orthorhombic CrCs2As2 [Amm2, No. 38]; r2SCAN+rVV10; magnetic moment 0.00 μB per atom
monoclinic Cr3RbTeO8 [C2/m, No. 12]; r2SCAN+U; magnetic moment 0.00 μB per atom
tetragonal HgCs2Br2Cl2 [I4/mmm, No. 139]; r2SCAN+rVV10; magnetic moment 0.00 μB per atom
triclinic NHCl4 [P-1, No. 2]; HSE06+D3; magnetic moment 0.00 μB per atom
hexagonal CoOHCl [P63mc, No. 186]; r2SCAN+rVV10; magnetic moment 0.75 μB per atom
hexagonal Mn2NbScSi2 [P-62m, No. 189]; r2SCAN; magnetic moment 0.00 μB per atom
monoclinic LuLaTl2O4 [P2/m, No. 10]; r2SCAN+rVV10; magnetic moment 0.00 μB per atom
cubic LaNaCs2H6 [Fm-3m, No. 225]; PBE; magnetic moment 0.00 μB per atom
SrZn2As2 [P-3m1]; r2SCAN; magnetic moment 0.00 μB per atom
tetragonal IrSmBa [P-421m, No. 113]; r2SCAN (remark: 4f moments left out); magnetic moment 0.00 μB per atom
MnI2·4H2O [P4/m]; r2SCAN+rVV10; magnetic moment 0.00 μB per atom
AlMnCu2 Heusler alloy; PBEsol; magnetic moment 0.85 μB per atom; vs experimental value: net moment 0.9 μB/atom (roughly, at 4 K, by vibrating-sample magnetometry, on single crystals)
Th3U2Pd2Pt13 [C2/m]; r2SCAN+rVV10; magnetic moment 0.00 μB per atom
Ni4Al5Si [P3m1]; r2SCAN; magnetic moment 0.00 μB per atom
orthorhombic InTl2Br3 [Cmcm, No. 63]; r2SCAN+rVV10; magnetic moment 0.00 μB per atom
RaCa2Bi2 [P-3m1]; r2SCAN+rVV10; magnetic moment 0.00 μB per atom